With DFT-LDA, we obtain for TaRh<sub>2</sub> (space group #65) an atomic volume of 14 Å3/atom.
Calculations on PdPt<sub>5</sub>Cu<sub>2</sub> (space group #139) with GGA-PBEsol yield an atomic volume of 14 Å3/atom.
With MACE-MPA-0 (machine-learned potential), we obtain for SrCu<sub>3</sub>O<sub>4</sub> (space group #65) an atomic volume of 14 Å3/atom.
Calculations on ordered W<sub>0.625</sub>Mo<sub>0.375</sub> (space group #6) with EAM (force field) yield an atomic volume of 17 Å3/atom.
Calculations on NaIrS<sub>2</sub> (space group #194) with GGA-PBEsol yield an atomic volume of 18 Å3/atom.
With r²SCAN, we obtain for ordered Ga<sub>0.625</sub>Al<sub>0.375</sub>As (space group #38) an atomic volume of 23 Å3/atom.
With r²SCAN, we obtain for RuCu<sub>8</sub> (space group #139) an atomic volume of 12 Å3/atom.
Calculations on antiperovskite La<sub>3</sub>AlC with DFT-LDA yield an atomic volume of 27 Å3/atom.
Calculations on AgAlGeS<sub>4</sub> (space group #82) with WC yield an atomic volume of 21 Å3/atom.
Calculations on quaternary Heusler MnCoNiAl with PET-OMat-S (machine-learned potential) yield an atomic volume of 12 Å3/atom.
With r²SCAN, we obtain for TiRh (space group #63) an atomic volume of 15 Å3/atom. In the lab, TiRh (P4/mmm) shows a volume of 14.60 Å³/atom (diffraction).
With GGA-PBEsol, we obtain for CaTi2Cu3 (space group P4/mmm) an atomic volume of 16 Å3/atom.
With HSE, we obtain for Na<sub>2</sub>GeMoN<sub>4</sub> (space group #82) an atomic volume of 14 Å3/atom.
With r²SCAN, we obtain for Ba2HfTiRh2Sb4 (space group C222) an atomic volume of 27 Å3/atom.
With r2SCAN+D3(BJ), we obtain for BSH (space group #11) an atomic volume of 13 Å3/atom.
Calculations on MgCd<sub>2</sub>BeS<sub>4</sub> (space group #6) with GGA-PBEsol yield an atomic volume of 21 Å3/atom.